Calculations on Ni3Ge (space group Pm-3m) (on the lattice of Ni3Sn) with PBEsol yield a magnetic moment per atom of 0.00 Bohr magnetons per atom.

With PBEsol, we obtain for trigonal GaAlN2 (space group P3m1, trigonal) (biaxial ε_∥ = +1%, (11-20) plane) an out-of-plane strain ε_⊥ for the (11-20) orientation of -0.609 %.

Calculations on AgNCO (space group R3m) (on the lattice of NaNCO) with r2SCAN yield a directionally averaged hole effective mass (harmonic mean) of 1.114 mₑ.

Calculations on trigonal InBPSb (space group P3m1, trigonal) with LAK yield a directionally averaged hole effective mass (harmonic mean) of 0.182 mₑ.

Calculations on trigonal WAlN2 (space group P3m1, trigonal) with PBEsol yield a (ρλ)_avg over directions of 11.83 10⁻¹⁶ Ω m², a resistivity–mean free path product in the basal plane of 16.23 10⁻¹⁶ Ω m², a ρλ figure of merit for c-axis transport of 7.671 10⁻¹⁶ Ω m², a Poisson's ratio from the Hill-averaged bulk and shear moduli of 0.321, a polycrystalline longitudinal sound velocity of 6.588 km/s and a transverse sound velocity v_t of the polycrystalline aggregate of 3.385 km/s.

Calculations on tetragonal TiTaGe2 (space group P4/mmm, tetragonal) with PBEsol yield a θ_D from elastic constants of 318.1 K.

As measured, Pt (Fm-3m) at ambient pressure has a volume of 15.08 Å³/atom (diffraction). With r2SCAN, we obtain for cubic Pt (space group Fm-3m, cubic) (10 GPa) a V/N of 14.8 A^3/atom.

With GW (G0W0@PBE), we obtain for brucite MgH2O2 (under uniaxial strain of +0.5% in the [11-20] direction) a calculated min. direct gap of 7.431 eV.

Experimentally, unstrained BAs (F-43m) has a density of 5.22 g/cm³. Experimentally, unstrained BAs (zincblende, F-43m) has a = 4.78 Å (298 K). Calculations on zinc blende BAs (biaxial ε_∥ = +2.4%, (111) plane) with PBEsol yield a cell length a of 4.842 Å, a theoretical density of 5.018 g/cc, a mean nearest-neighbour (NN) spacing of 2.070 Å, a shortest B–neighbor distance in the first coordination shell of 2.070 Å, a longest B bond length in the first coordination shell of 2.106 Å and an out-of-plane strain ε_⊥ for the (111) orientation of -0.560 %.

In experiments on unstrained CaMg2Sb2 (P-3m1), the thermal conductivity is 4.55 W/(m K) (polycrystal, 295 K, laser flash). Calculations on CaMg2Sb2 (space group P-3m1) (-0.5% biaxial strain in the (0001) plane) with PET-OMAD-S+D3(BJ) (machine-learned potential) yield a κ_l,avg (300 K) of 6.377 W/m·K, a lattice contribution to the thermal conductivity normal to the c axis at 300 K of 6.196 W/m·K, a κ_ph ∥ c at 300 K of 6.737 W/m·K and a lattice thermal conductivity (κ_xx + κ_yy + κ_zz)/3 at 300 K with one isotope per element of 6.452 W/m·K.

In experiments on OsSe2 (cubic, Pa-3), the formation enthalpy is -120.1 kJ/mol (298 K). With PBEsol, we obtain for orthorhombic OsSe2 (space group Pnnm, orthorhombic) a ΔH_f of -0.23 eV per atom.

With WC, we obtain for rhombohedral K2MgC2O6 (space group R-3m, rhombohedral) (remark: doubtful: it includes the strain energy of another functional's geometry) a ΔH_f of -1.97 eV per atom.

With PBEsol, we obtain for Na2HgO2 (space group I4/mmm) (-4.5% biaxial strain in the (001) plane) a transverse sound velocity v_t of the polycrystalline aggregate of 2.044 km/s and a θ_D from elastic constants of 280.8 K.

With PBEsol, we obtain for hexagonal LiBaAs (space group P-6m2, hexagonal) (1 GPa) a directionally averaged hole effective mass (harmonic mean) of 0.127 mₑ.

With r2SCAN, we obtain for tetragonal HfTaNb2N4 (space group P4mm, tetragonal) a cell length a of 3.102 Å, a lattice constant c of 9.086 Å, a theoretical density of 11.42 g/cc and a mean nearest-neighbour (NN) spacing of 2.208 Å.

In experiments on BaCd2As2 (P-3m1), the band gap is 0.4 eV (CaAl2Si2-type trigonal, ceramic, four-probe electrical resistivity versus temperature). With HSE06@PBE, we obtain for CaAl2Si2-type BaCd2As2 (space group P-3m1) a calculated energy gap of 0.95 eV.